DFT results

cubic RhMnTe (F-43m)
functional: PBEsol
elastic Debye temperature: 228.8 K

CoSnCl6 (R-3)
functional: r2SCAN
elastic Debye temperature: 293.3 K

monoclinic KCsO2Cl (Cm)
functional: HSE06
elastic Debye temperature: 141.7 K

La2Ag2Al (Immm)
functional: PBEsol
elastic Debye temperature: 175.0 K

orthorhombic Pb3ZrHf2 (Cmmm)
functional: HSE06
elastic Debye temperature: 208.2 K

TiWGe (I4mm)
functional: optB88-vdW
elastic Debye temperature: 391.7 K

Mg2Pd2Zn (Immm)
functional: HSE06
elastic Debye temperature: 282.3 K

monoclinic IrAlLi2O4 (P2/m)
functional: PBEsol
elastic Debye temperature: 506.0 K

monoclinic GaB3Sb2As2 (Cm)
functional: PET-OMAD-S (machine-learned potential)
elastic Debye temperature: 418.5 K

monoclinic dimagnesium titanate (Mg2TiO4) (C2/m)
functional: PBEsol
elastic Debye temperature: 585.7 K

trigonal WAlLuO6 (P312)
functional: PBEsol
elastic Debye temperature: 486.4 K

tetragonal GaCu2Rh (P4/mmm)
functional: PBEsol
elastic Debye temperature: 403.6 K

monoclinic GaCrCu2O4 (C2/m)
functional: PBEsol
elastic Debye temperature: 472.9 K

hexagonal close-packed elemental rhodium
functional: LDA
elastic Debye temperature: 438.7 K
expt.: Rh (Fm-3m): Debye temperature = 480 K (compiled low-temperature limit)

InGa2PSb2 (Cm)
functional: PET-MAD-S 1.6 (machine-learned potential)
elastic Debye temperature: 259.8 K

hexagonal scandium monotelluride (ScTe) (P-6m2)
functional: PBEsol
elastic Debye temperature: 319.7 K

monoclinic PtZr2HfS8 (C2/m)
functional: PBEsol
elastic Debye temperature: 259.1 K

monoclinic Pt2AgSi (C2/m)
functional: PBEsol
elastic Debye temperature: 217.2 K

tetragonal CdBaTe2 (I-4m2)
functional: r2SCAN
elastic Debye temperature: 164.3 K

trigonal CdLiCsO2 (P3m1)
functional: PBEsol
elastic Debye temperature: 278.3 K

KAlSi (P63/mmc)
functional: PBEsol
elastic Debye temperature: 390.5 K

trigonal ordered Hg0.125Zn0.875Se (P3m1)
functional: PBEsol
elastic Debye temperature: 247.9 K

tetragonal Cu2IrTa (I4/mmm)
functional: PBEsol
elastic Debye temperature: 327.7 K

Nb4CuAgAl6 (C2/m)
functional: PBEsol
elastic Debye temperature: 466.1 K

rhombohedral ordered BaTe0.25Se0.75 (R-3m)
functional: PBEsol
elastic Debye temperature: 202.6 K

monoclinic Ga2MgSe2Te2 (C2)
functional: MACE-MPA-0 (machine-learned potential)
elastic Debye temperature: 203.5 K

orthorhombic Ga2InP2Sb (Imm2)
functional: PBEsol
elastic Debye temperature: 298.4 K

AgZnAsSe4 (I-4)
functional: PBEsol
elastic Debye temperature: 219.4 K

monoclinic ordered In0.4Sc0.6N (C2/m)
functional: PBEsol
elastic Debye temperature: 651.1 K

Ga4Al2BSb7 (R3m)
functional: PBEsol
elastic Debye temperature: 272.0 K

BaPdH2 (R-3m)
functional: PBEsol
elastic Debye temperature: 148.4 K

rhombohedral Cd2CsBO3Cl2 (R32)
functional: PBEsol
elastic Debye temperature: 173.1 K